Q: What does PBEsol give for Mo2RhNi (Pmmm)?
A: The lowest optical phonon at the zone centre (negative if imaginary) is 131.1 cm⁻¹.

Task: estimate the HISS result for intermetallic Sc2IrCo (Fm-3m).
Answer: computed band gap 0.0 eV

Q: What does PBEsol give for Cu2ZnI4 (copper zinc iodide) (P-42m)?
A: The computed smallest direct gap is 1.403 eV.
Experiment gives Cu2ZnI4 (I-42m) a band gap of 3.1 eV (film, optical absorption).

Q: What does optPBE-vdW give for AgCuBi2S2Te2 (C2)?
A: The energy of formation is -0.2 eV/atom.